Simulation summary

Compound, Symmetry, Functional, Result, lab value
BLa7, R-3m, r2SCAN meta-GGA, net spin moment 0.00 μB/atom, -
CaYMn2O6, Pmc21, r2SCAN meta-GGA, modulus of elasticity in shear 83 GPa; Young's modulus of elasticity 218 GPa, -
Fe2Ge4HKO12, P-1, r2SCAN+U, D_calc 4.90 g cm⁻³, -
Ge4Sn5, P-3, r2SCAN meta-GGA, D_calc 5.51 g cm⁻³; energy above the lowest-energy combination of other phases 55 meV/atom; cohesive energy per atom 3.48 eV per atom; electronic DOS g(EF) 0.18 per eV per atom, -
SrCdAlF7, C2/m, r2SCAN meta-GGA, cell volume per atom 12.6 Å3/atom, -
Cu6O16Sn5, P-1, r2SCAN+rVV10, maximum local moment m_max 0.60 μ_B; μ_0M_s 0.00 T; magnetic energy difference ΔE = E_other − EFM (lowest-energy other order) -59.3 meV per magnetic atom, -
F6Fe2Li, P42nm, r2SCAN+U, cell volume per atom 11.2 Å3/atom, volume 11.34 Å³/atom (diffraction)
La5P3Te, Cm, HSE06 hybrid DFT, heat of formation -1.61 eV per atom, -